Ag (elemental silver) by DFT (LDA) => density of states within about 0.2 eV of the Fermi level 0.255 states/eV per atom, mean Fermi velocity 14.38 10⁵ m/s, shear modulus (Hill average) 38.21 GPa, Young's modulus (Hill average) 105.0 GPa, elastic constant C11 166.3 GPa, elastic constant C12 125.8 GPa [expt.: shear modulus 30.3 GPa (293 K, isotropic aggregate), Young's modulus 79 GPa (fcc), C11 120 GPa (fcc, single crystal, 298 K), C12 93 GPa (single crystal, 300 K)]
TiNbGe2 in Cmmm, (001)-plane biaxial strain: -0.5% by DFT (PBEsol) => density of states within about 0.2 eV of the Fermi level 0.532 states/eV per atom, mean Fermi velocity 4.223 10⁵ m/s, energy relative to the unstrained cell 0.387 meV/atom, mean in-plane stress, positive in tension -0.887 GPa
ordered PtGe0.25Si0.75 in Pm by DFT (PBEsol) => density of states within about 0.2 eV of the Fermi level 0.234 states/eV per atom
Sr2Cu3O5 in Immm, (100)-plane biaxial strain: -2% by PBE+D3 => density of states within about 0.2 eV of the Fermi level 0.342 states/eV per atom
ScNbCS in R3m by LAK => density of states within about 0.2 eV of the Fermi level 0.263 states/eV per atom, mean Fermi velocity 3.223 10⁵ m/s
BiRuTi2O6 in R3 by DFT (PBEsol) => density of states within about 0.2 eV of the Fermi level 0.350 states/eV per atom
CoSi2 (cobalt disilicide) in P-3m1 by DFT (PBEsol) => density of states within about 0.2 eV of the Fermi level 0.532 states/eV per atom
NaAgHgO2 in I4mm, at p = 5 GPa by DFT (r2SCAN) => density of states within about 0.2 eV of the Fermi level 0.102 states/eV per atom
Ni2SSe in P3m1 by rSCAN => density of states within about 0.2 eV of the Fermi level 0.883 states/eV per atom, mean Fermi velocity 3.979 10⁵ m/s
Ni2AuInSb in P3m1 by DFT (r2SCAN) => density of states within about 0.2 eV of the Fermi level 0.377 states/eV per atom
InBiS2 in P-6m2, at p = 6 GPa by r2SCAN+SOC => density of states within about 0.2 eV of the Fermi level 0.247 states/eV per atom, mean Fermi velocity 4.504 10⁵ m/s
PdHg in P213 by DFT (PBEsol) => density of states within about 0.2 eV of the Fermi level 0.436 states/eV per atom
HfTa3Si4 in Pmm2 by DFT (LDA) => density of states within about 0.2 eV of the Fermi level 0.410 states/eV per atom
HfZr3C2N2 in Pmm2, on the lattice of HfTi3C2N2 by DFT (PBE) => density of states within about 0.2 eV of the Fermi level 0.170 states/eV per atom
ordered TiSi0.75Ge0.25 in Cmmm by DFT (r2SCAN) => density of states within about 0.2 eV of the Fermi level 0.491 states/eV per atom
Pb2HfNbO6 in P4/mmm, under uniaxial strain of -3% in the [100] direction, other dimensions fixed by DFT (LDA) => density of states within about 0.2 eV of the Fermi level 0.334 states/eV per atom, energy relative to the unstrained cell 16.29 meV/atom, uniaxial stress, positive in tension -13.52 GPa
ordered ZnSe0.5Te0.5 in Amm2 by MS2 => density of states within about 0.2 eV of the Fermi level 0.237 states/eV per atom, mean Fermi velocity 5.289 10⁵ m/s
MoTiSe4, sheet, on the lattice of HfTiSe4 by DFT (PBEsol) => density of states within about 0.2 eV of the Fermi level 0.697 states/eV per atom, spin polarisation near the Fermi level -2.36 %, largest spin moment on one atom 0.413 μB
WC-type NbN in P-6m2, on the lattice of WN by DFT (PBE) => density of states within about 0.2 eV of the Fermi level 0.095 states/eV per atom, shear modulus (Hill average) 247.1 GPa, Young's modulus (Hill average) 611.3 GPa, elastic constant C11 698.6 GPa, elastic constant C12 269.2 GPa, elastic constant C13 182.2 GPa [expt.: unstrained NbN (hexagonal epsilon, P63/mmc): shear modulus 201 GPa (ceramic, 300 K, ultrasonic measurements), Young's modulus 510 GPa (ceramic, 300 K, ultrasonic measurements)]
ZrBrCl in P4/nmm, using the TiBrCl cell parameters by TPSS => density of states within about 0.2 eV of the Fermi level 1.555 states/eV per atom
Mn2ZnS3 in Immm by DFT (PBEsol) (remark: not the ground state) => density of states within about 0.2 eV of the Fermi level 0.531 states/eV per atom, spin polarisation near the Fermi level -18.33 %, largest spin moment on one atom 3.762 μB
L11 CoPt by DFT (r2SCAN) => density of states within about 0.2 eV of the Fermi level 0.899 states/eV per atom, mean Fermi velocity 4.265 10⁵ m/s, spin polarisation near the Fermi level -62.82 %, largest spin moment on one atom 2.051 μB [expt.: CoPt (P4/mmm): ordered moment 1.7 μB (powder, for Co, neutron diffraction)]
L12 PdAu3 in Pm-3m, -1.5% uniaxial strain along [001] by WC (remark: doubtful) => density of states within about 0.2 eV of the Fermi level 0.319 states/eV per atom
CdGeNBi in P3m1 by DFT (PBEsol) => density of states within about 0.2 eV of the Fermi level 0.221 states/eV per atom, mean Fermi velocity 4.138 10⁵ m/s, elastic constant C11 74.66 GPa, elastic constant C12 37.07 GPa, elastic constant C13 39.02 GPa, elastic constant C33 83.81 GPa
Hf3Nb2N5 in R-3m, at 3 GPa by DFT (PBE) => density of states within about 0.2 eV of the Fermi level 0.305 states/eV per atom
In (indium) in P63/mmc by DFT (PBEsol) => density of states within about 0.2 eV of the Fermi level 0.452 states/eV per atom, mean Fermi velocity 11.95 10⁵ m/s
VPBr, sheet, -1% biaxial strain in its plane by DFT (PBE) => density of states within about 0.2 eV of the Fermi level 0.848 states/eV per atom, largest spin moment on one atom 0.255 μB
ReMoS3Se in P3m1 by DFT (PBE) => density of states within about 0.2 eV of the Fermi level 0.408 states/eV per atom
BaCaNb2O6 in P4/mmm by DFT (LDA) => density of states within about 0.2 eV of the Fermi level 0.236 states/eV per atom
Ge2SiC in Pmm2 by RPBE => density of states within about 0.2 eV of the Fermi level 0.227 states/eV per atom, mean Fermi velocity 9.193 10⁵ m/s
Pt (platinum), at p = 3 GPa by SCAN => density of states within about 0.2 eV of the Fermi level 1.575 states/eV per atom, mean Fermi velocity 4.720 10⁵ m/s
delta-WN in P-6m2 by DFT (PBEsol) => density of states within about 0.2 eV of the Fermi level 0.489 states/eV per atom, mean Fermi velocity 7.364 10⁵ m/s